First-principles data

PBE gives NbPtS4 in P2/m, monoclinic a DOS within ~0.2 eV of E_F of 0.586 states/eV per atom.
PBEsol predicts that ordered AlAs0.75Sb0.25 in Pmm2, orthorhombic has a G_H of 36.25 GPa, a Hill Young's modulus E_H of 92.06 GPa, a Voigt-Reuss-Hill Poisson ratio ν_VRH of 0.270, a Vickers hardness (empirical model) of 5.473 GPa and a longitudinal sound velocity v_l (polycrystalline) of 5.454 km s⁻¹.
PBE gives CuO2Zn in P-4m2, tetragonal (+2% biaxial strain in the (001) plane) a V/N of 12.0 Å^3/atom.
PET-OMAD-S+D3(BJ) (machine-learned potential) gives S5SeSn3 in P3m1, trigonal a minimum optical phonon frequency ω_min at the Γ point (imaginary modes negative) of 31.26 cm-1.
PBE predicts that GaIn2 in Fmmm, orthorhombic (Fmm2 order) has a DOS within ~0.4 eV of E_F of 0.426 states/eV per atom.
PBE predicts that O5TaV in P21/m, monoclinic (+0.5% uniaxial strain along [100]) has a conduction-band effective mass of 2.54 m₀.
PBEsol gives MoRh in R-3m, rhombohedral (+2% biaxial strain in the (0001) plane) an a of 2.776 Å, a lattice parameter c of 13.29 Å, a ρ_calc of 11.18 g/cm^3, a mean NN distance of 2.733 Å, a shortest Rh nearest-neighbour distance of 2.733 Å and a largest Rh–ligand distance in the first coordination shell of 2.776 Å.
MACE-MPA-0 (machine-learned potential) gives CdIn2HfO6 in P-6m2 a V/N of 14.5 Å^3/atom.
PBEsol predicts that MoN2Ti in P-6m2, hexagonal (P-6m2 order with 6% unlike pairs) (remark: doubtful: it includes the strain energy of another functional's geometry) has a formation energy from the elements of -1.16 eV per atom.
SevenNet-l3i5 (machine-learned potential) predicts that CeAgSb2 in P4/nmm has a formation energy from the elements of -0.67 eV per atom.
PBEsol gives ordered Sn1.5Ge0.5C in I-4m2, tetragonal an a of 3.797 Å, a lattice parameter c of 16.23 Å, a ρ_calc of 6.430 g/cm^3, a mean NN distance of 2.286 Å, a shortest C nearest-neighbour distance of 2.228 Å and a largest C–ligand distance in the first coordination shell of 2.248 Å.
PBEsol gives BaTiO3 in Amm2 a largest Ba–ligand distance in the first coordination shell of 2.919 Å.
PBE+D4 predicts that InS in R3m has a calculated E_g (direct) of 0.608 eV. Experimentally, InS (Pnnm) has a smallest direct gap of 2.45 eV (single crystal, 290 K, electroreflectance).
rigid-ion Morse (force field) predicts that ordered Ba0.5Sr0.5Zr0.5Ti0.5O3 in Pmmm, orthorhombic has a V/N of 13.5 Å^3/atom.
PBEsol gives Ba3ZrSn2O9 in Cmmm a formation energy from the elements of -2.72 eV per atom.
PBEsol predicts that MoVN2 in Pmm2 has a minimum optical phonon frequency ω_min at the Γ point (imaginary modes negative) of 236.3 cm-1.
r2SCAN gives CoF6Ti in Fm-3m, cubic (-4.5% biaxial strain in the (001) plane, other dimensions held) (remark: not the ground state) a mean NN distance of 1.835 Å, a shortest Ti nearest-neighbour distance of 1.821 Å and a largest Ti–ligand distance in the first coordination shell of 1.851 Å.
PBE+U predicts that CrFeO6V in P42nm, tetragonal has an a of 4.554 Å and a lattice parameter c of 8.874 Å.
PET-OMat-S (machine-learned potential) gives scheelite-type LaNaO8W2 in I-4, tetragonal (+1% uniaxial strain along [001]) an E_strained − E_unstrained of 0.334 meV atom⁻¹ and a uniaxial tensile stress (negative in compression) of 0.753 GPa.
GW (G0W0 from PBEsol) predicts that cubic ZrO2 in Fm-3m has a calculated band gap E_g of 4.88 eV. As measured, ZrO2 (Fm-3m) has a band gap of 5.8 eV (cubic fluorite, indirect).
WC predicts that CoCu3 in Fm-3m, cubic (remark: not the ground state) has a net spin moment of 0.36 μB/atom.
LDA predicts that HfNbV2O8 in C2/m (spins alternating (110) planes) has a net spin moment of 0.00 μB/atom.
LDA predicts that AuBiIP in R3m, rhombohedral has a V/N of 26.5 Å^3/atom.
rev-vdW-DF2 gives Bi2FeO6Ru in Pmm2, orthorhombic (+0.5% biaxial strain in the (100) plane) (remark: doubtful) a calculated band gap E_g of 0.00 eV.